Computed values

Ga₂Al₃BN₆ [#156] by MACE-MPA-0 (machine-learned potential) -> cell volume per atom 10.2 A^3/atom
Ga₅BP₆ [#8] by PET-MAD-S 1.6 (machine-learned potential) -> cell volume per atom 18.5 A^3/atom
Nb3MoS2Se6 [P3m1] by rev-vdW-DF2 -> crystal density 6.023 g/cm³, average nearest-neighbor distance ⟨d_NN⟩ 2.548 Å, unit-cell edge length a 3.377 Å, c 25.48 Å, avg. NN distance at the Nb site (6 neighbors) 2.576 Å
SnSiGe₂ [#8], +2% isotropic strain within the (001) plane by GFN1-xTB (tight binding) -> strain energy per atom 6.596 meV atom⁻¹, mean in-plane stress (negative in compression) 2.073 GPa
Cs2PbCdBr6 [Pmm2], +2.4% uniaxial strain along [010] by DFT-LDA -> strain energy per atom 2.809 meV atom⁻¹, applied uniaxial stress (σ > 0 for tension) 1.114 GPa
B₃N₂Sb [#187] by r2SCAN+rVV10 -> cell volume per atom 14.3 A^3/atom
Sn₂PbSiO₈ [#5] by GGA-PBE -> avg. NN distance at the Pb site (4 neighbors) 2.183 Å
Hf₂SSe₃ [#156] by GW (G0W0@PBEsol) -> calculated min. direct gap 2.059 eV [measured: Hf2SSe3 (alloy, P-3m1): band gap = 1.35 eV (300 K, optical absorption edge)]
rock-salt AgCl [#225] by GGA-PBE (remark: without LO-TO splitting) -> highest-frequency Γ mode without LO–TO splitting 95 1/cm [measured: highest zone-centre phonon = 105 cm⁻¹ (290 K, far-infrared reflection)]
rhombohedral Sb [#166], under an applied pressure of 6 GPa by GGA-PBE -> relative volume change -11.85 %
MgNb2O6 [P-421m] by GGA-PBE (remark: doubtful) -> CBM effective mass 1.35 m_e
Hf₃Ti₂CrN₆ [#6] by DFT-LDA -> DOS within ~0.4 eV of E_F 0.414 states/eV per atom, spin polarisation near the Fermi level 1.01 %, largest atomic spin magnetic moment 1.636 μ_B
rock-salt CrN [Fm-3m] by GGA-PBEsol (remark: not the ground state) -> cell volume per atom 8.4 A^3/atom [measured: volume = 8.92 Å³/atom (diffraction)]
Ag₃Cu₂NiSn₂ [#25], -0.5% isotropic strain within the (010) plane by GGA-PBEsol -> longest Ni bond length in the first coordination shell 2.907 Å, ε_⊥ (normal to the (010) plane) 0.565 %
CdZnO2 [P3m1], at 20 GPa by PBE+U -> calculated bandgap energy 0.23 eV
Bi₂Se₃, two-dimensional (2D) nanosheet by SCAN -> conduction band minimum below the vacuum level 5.06 eV
Cd₄TeO₇ [#216] by SevenNet-l3i5 (machine-learned potential) -> cell volume per atom 17.2 A^3/atom
ScGa₅N₆ [#8] by GFN1-xTB (tight binding) -> Hill-averaged shear modulus G_H 40.32 GPa, Young's modulus E in the Hill approximation 107.0 GPa, Poisson's ratio ν_H in the Hill approximation 0.326, speed of sound (longitudinal, polycrystalline) 5.405 km s⁻¹, isotropic aggregate V_S 2.744 km s⁻¹, Debye temperature Θ_D from the average sound velocity 396.2 K
Ruddlesden–Popper Sr₃Co₂O₅Cl₂, -1% isotropic strain within the (001) plane by GGA-PBEsol (remark: doubtful) -> largest atomic spin magnetic moment 1.186 μ_B
PbSi₉ [#82], under +5.4% shear between [110] and [001] by GLLB-SC -> directional harmonic mean hole mass ⟨1/m_h*⟩⁻¹ 0.238 m_e
In2TeS [R-3m] by SevenNet-0 (machine-learned potential) -> K_0 50 GPa
BaTi₂HfO₆ [#155], under an applied pressure of 3 GPa by PET-OMat-S (machine-learned potential) -> cell volume per atom 12.3 A^3/atom
Sr₂ZrRuO₆ [#123] by GGA-PBE (remark: doubtful) -> ΔE_f -2.52 eV per atom
MoTiS₄ [#164] by optB88-vdW (remark: doubtful: it includes the strain energy of another functional's geometry) -> ΔE_f -1.24 eV per atom